Simulation summary

hybrid DFT (HSE06) gives BiAgOSe [P4/nmm] (+1.5% biaxial strain in the (110) plane) a calculated direct band gap of 1.212 eV, an E_strain of 3.873 meV per atom and a mean in-plane stress σ_∥ (positive = tensile) of 2.123 GPa.
M11 gives ordered Ga₀.₂₅Al₀.₇₅As₀.₅P₀.₂₅Sb₀.₂₅ [Pm] (-0.5% biaxial strain in the (001) plane) a calculated direct band gap of 4.994 eV.
DFT (r2SCAN) gives ordered In₀.₈Al₀.₂N [I-4m2] a calculated direct band gap of 0.395 eV.
DD-r2SCANH gives TiLi₂TeO₆ [Fm-3m] a calculated direct band gap of 4.317 eV and an optical transition energy (median) of 9.880 eV. When TiLi2TeO6 (Pnn2) is measured, the band gap is 3.67 eV.
r2SCANh predicts that In2Si2O7 [C2/m] (-2.4% uniaxial strain along [010]) has a calculated direct band gap of 4.655 eV.
hybrid DFT (HSE06) predicts that B₃As₂Bi [P3m1] (on the lattice of B3As2Sb) has a calculated direct band gap of 1.596 eV.
DFT (PBEsol) gives TiSrO₃ [R3c] a calculated direct band gap of 2.132 eV. Experiment gives TiSrO3 (cubic perovskite) a smallest direct gap of 3.75 eV (Γ-Γ).
DFT (r2SCAN) gives HfSrO₃ [Cmcm] (+2% biaxial strain in the (001) plane) a calculated direct band gap of 4.583 eV. In experiments on HfSrO3 (Pnma), the band gap is 6.1 eV (film, spectroscopic ellipsometry).
HISS predicts that ordered MgIn₁.₅Ga₀.₅O₄ [R-3m] (on the lattice of Cd2In3GaO8) has a calculated direct band gap of 4.064 eV.
HSE12s predicts that InGaAl2P3As [Cm] has a calculated direct band gap of 2.272 eV.
SG4 predicts that SrSO₄ [I4₁/amd] has a calculated direct band gap of 5.755 eV.
DSH predicts that LiAsCO [Cmcm] has a calculated direct band gap of 3.954 eV.